| compound | symmetry | system | functional | remark | result | experimental value |
|---|---|---|---|---|---|---|
| LaSeCl | F$\bar{4}$3m, no. 216 | - | r2SCAN meta-GGA | - | atomic volume 29 Å3/atom | - |
| SnCs$_{2}$Cl$_{4}$I$_{2}$ | I4/mmm, no. 139 | - | HSE06 hybrid DFT | - | Γ-point frequency of the computational cell's topmost phonon branch 283.4 cm-1 | - |
| ZnMgSeTe | R3m, no. 160 | - | r2SCAN meta-GGA | - | effective mass of electrons 0.15 m0 | - |
| ordered Ge$_{0.75}$Si$_{0.25}$C | Pm, no. 6 | - | DFT (PBEsol) | without LO-TO splitting | highest Γ-point phonon frequency 1082 cm-1 | - |
| BTaO$_{4}$ | F$\bar{4}$3m, no. 216 | - | r2SCAN meta-GGA | doubtful | hole effective mass (harmonic mean over directions) 1.893 m0 | - |
| NiCuScY | F$\bar{4}$3m, no. 216 | - | DFT (PBEsol) | - | elastic stiffness constant C$_{44}$ 26.82 GPa; direction-averaged Drude plasma frequency 5.279 eV; direction-averaged ρλ 8.708 10⁻¹⁶ Ω m²; polycrystalline Poisson's ratio ν (Hill average) 0.356; longitudinal wave velocity of the polycrystalline aggregate 4.744 km s⁻¹; transverse sound velocity v$_{t}$ of the polycrystalline aggregate 2.240 km s⁻¹ | - |
| gamma-InSe | R3m | - | r2SCAN+D3(BJ) | - | atomic volume 30 Å3/atom | - |
| Ga$_{2}$Al$_{2}$PAsSb$_{2}$ | Amm2, no. 38 | - | r2SCAN meta-GGA | - | atomic volume 25 Å3/atom | - |
| CsCl-type cobalt monosilicide | - | +6.75% shear strain between [001] and [110] | r2SCAN+rVV10 | - | net magnetization 0.5 μB/atom | - |
| Pd$_{3}$Mo | I4/mmm, no. 139 | - | SevenNet-0 (machine-learned potential) | - | lowest zone-center optical phonon frequency (negative if imaginary) 78.95 cm-1 | - |
| Sr2TiPbO6 | Fm-3m | - | HISS | - | computed direct band gap 4.274 eV | - |
| Cu2HgGeS2Te2 | Fmm2 | +1.6% biaxial strain in the (010) plane | DFT (PBEsol) | - | near-Fermi-level density of states (DOS, window half-width ≈ 0.2 eV) 0.143 states/eV per atom; energy relative to the unstrained structure 4.165 meV/atom; avg. in-plane stress (+ = tension) 1.711 GPa | - |
| ordered BeS$_{0.5}$Se$_{0.5}$ | P$\bar{4}$m2, no. 115 | +2% biaxial strain in the (100) plane, other dimensions held | vdW-DF3-opt2 | - | computed direct band gap 2.719 eV | - |
| Zn$_{5}$Sr | P6/mmm, no. 191 | on the lattice of SrPt5 | r2SCAN meta-GGA | - | lowest zone-center optical phonon frequency (negative if imaginary) 87.33 cm-1 | - |
| Li2Al2SeTe3 | C2 | - | HSE06 hybrid DFT | - | mean Li–neighbor distance (4 nearest neighbors) 2.720 Å | - |
| Zn5SSe3Te | Imm2 | - | SG4 | - | hole effective mass (harmonic mean over directions) 0.251 m0 | - |
| In$_{2}$SbBi | I$\bar{4}$2d, no. 122 | - | r2SCAN meta-GGA | - | atomic volume 37 Å3/atom | - |
| InGa | P4/mmm | - | RPA@r2SCAN | - | ΔE$_{f}$ 0.1 eV atom⁻¹ | - |
| Lu$_{2}$Ti$_{2}$O$_{7}$ (lutetium titanate) | C2/m, no. 12 | +3% uniaxial strain along [001], other dimensions held | r2SCAN meta-GGA | without LO-TO splitting | highest Γ-point phonon frequency 829 cm-1 | - |
| Hg$_{3}$Sb$_{2}$BrCl | P1, no. 1 | - | DFT-LDA | - | ΔE$_{f}$ -0.3 eV atom⁻¹ | - |
| rhombohedral tungsten disulphide | - | +2.4% biaxial strain in the (0001) plane, other dimensions held | r2SCAN+D3(BJ) | - | energy relative to the unstrained structure 19.29 meV/atom; avg. in-plane stress (+ = tension) 6.961 GPa | - |
| Pd$_{2}$Fe$_{2}$Cr | I4/mmm, no. 139 | at 4.5 GPa | optB88-vdW | doubtful | net magnetization 0.7 μB/atom | - |
| C16 Zr2Ni | I4/mcm | - | PET-OMat-S (machine-learned potential) | - | atomic volume 18 Å3/atom | volume 18.47 Å³/atom (diffraction) |
| SnPd$_{2}$Ag$_{2}$Sb | P4mm, no. 99 | - | r2SCAN+rVV10 | - | near-Fermi-level density of states (DOS, window half-width ≈ 0.2 eV) 0.336 states/eV per atom | - |
| Cu8Ga | I4/mmm | on the lattice of Pd8Ga | HSE06 hybrid DFT | doubtful | near-Fermi-level density of states (DOS, window half-width ≈ 0.2 eV) 0.279 states/eV per atom | - |
| MoV | Cmmm, no. 65 | - | r2SCAN meta-GGA | - | volumetric mass density 8.438 g/cm^3; mean NN distance 2.612 Å; lattice parameter a 3.075 Å; b-axis lattice constant 4.451 Å; unit-cell edge length c 4.224 Å; mean distance between the molybdenum site and the 12 closest atoms 2.795 Å | - |
| TiIr | Pnma | - | DFT (PBEsol) | - | Debye temperature from elastic constants 298.3 K | - |
| SnI$_{2}$ (tin diiodide) | P3m1, no. 156 | +2.25% shear strain between [0001] and [1-100] | TASK | - | computed direct band gap 2.811 eV | SnI2 (layered 2H-PbI2 type (1T) monolayer, P-3m1): band gap 2.94 eV (monolayer, film, scanning tunnelling spectroscopy) |
| ZrRuS | F-43m | - | DFT (PBEsol) | - | ΔE$_{f}$ -0.7 eV atom⁻¹ | - |
| ordered Ta$_{0.5}$Nb$_{0.5}$W$_{3}$ | P4/mmm, no. 123 | - | r2SCAN meta-GGA | without LO-TO splitting | highest Γ-point phonon frequency 258 cm-1 | - |
| MgB2SeS3 | Cm | - | DFT (PBEsol) | - | hole effective mass (harmonic mean over directions) 0.549 m0; modulus of rigidity (Hill average) 22.81 GPa; aggregate Young's modulus Y (VRH) 57.14 GPa; Γ-point frequency of the computational cell's topmost phonon branch 775.7 cm-1; excess enthalpy over a mechanical mixture of I4/m MgB$_{2}$S$_{4}$ and I4/m MgB$_{2}$Se$_{4}$ 2.501 meV/atom; polycrystalline Poisson's ratio ν (Hill average) 0.253 | - |
| InRhPtHf | F$\bar{4}$3m, no. 216 | - | DFT (PBEsol) | - | atomic volume 17 Å3/atom | - |